| Compound | Space group | Method | Remark | Result | experiment |
|---|---|---|---|---|---|
| bcc vanadium | - | DFT (PBEsol) | - | shear modulus (isotropic average) 36.0 GPa; E (polycrystalline average) 102 GPa; polycrystalline Poisson's ratio ν 0.414; elastic stiffness coefficient c11 294 GPa; elastic stiffness coefficient c12 150 GPa; elastic stiffness coefficient c13 150 GPa | shear modulus 46.7 GPa (A2), Young's modulus 128 GPa (bcc, 298 K), Poisson's ratio 0.35 (bcc, 298 K), C11 228 GPa (single crystal), C12 119 GPa (single crystal, 300 K) |
| Nb3Au | Pm-3n | DFT (r2SCAN) | - | magnetic moment per atom 0.17 μB/atom | - |
| matlockite-type barium fluorochloride | P4/nmm | BEEF-vdW | - | volume 24.7 A^3/atom | volume 23.56 Å³/atom (diffraction) |
| LiAlO2 | P41212 | r²SCAN+rVV10 | - | cohesion energy 5.75 eV/atom | - |
| MnPSe3 | R-3 | optB88-vdW | - | lattice parameter a 6.393 angstrom; unit-cell edge length c 19.960 angstrom | a = 6.387, c = 19.996 Å (rhombohedral layered van der Waals, hexagonal setting, diffraction) |
| alpha-tin selenide | Pnma | MACE-MPA-0 (a learned potential that was trained on PBE), at its own relaxed structure and not DFT's | - | heat of formation -0.45 eV/atom | formation enthalpy -21.7 kcal/mol (298 K, hot-zone calorimetry) |
| AlTa4C3 MAX phase | - | DFT (r2SCAN) | - | cohesion energy 7.87 eV/atom | - |
| rock salt chromium nitride | Fm-3m | r²SCAN+D4 | in its own antiferromagnetic order | magnetic moment per atom 0.00 μB/atom | - |
| Cr3C2 | Pnma | DFT (r2SCAN) | - | lattice parameter a 5.545 angstrom; b 2.794 angstrom; unit-cell edge length c 11.492 angstrom | a = 5.54, b = 2.833, c = 11.494 Å (diffraction, on the paper's own axes) |
| SnAu2K2S4 | P-1 | HSE06+D3 | - | heat of formation -0.76 eV/atom | - |
| PdErSb | F-43m | SCAN | - | bulk modulus B_0 107 GPa | - |
| Bi4Pb7Se13 | C2/m | DFT (r2SCAN) | - | volume 29.9 A^3/atom | volume 28.43 Å³/atom (100 K, diffraction) |
| alpha-tantalum hemicarbide | P-3m1 | rVV10 | - | volume 14.2 A^3/atom | volume 13.77 Å³/atom (293 K, diffraction) |
| NH4Cl | P-43m | DFT (PBE) | - | shear modulus (isotropic average) 11.4 GPa; E (polycrystalline average) 29.1 GPa; polycrystalline Poisson's ratio ν 0.280; elastic stiffness coefficient c11 42.8 GPa; elastic stiffness coefficient c12 11.8 GPa; elastic stiffness coefficient c13 11.8 GPa | - |
| orthorhombic germanium disulfide | Fdd2 | DFT (PBE) | it relaxed far from the starting structure | heat of formation -0.34 eV/atom | GeS2 (phase not stated): formation enthalpy -125.4 kJ/mol (298 K) |
| Th3Si2 | P4/mbm | DFT (r2SCAN) | - | volume 25.8 A^3/atom | volume 25.50 Å³/atom (diffraction) |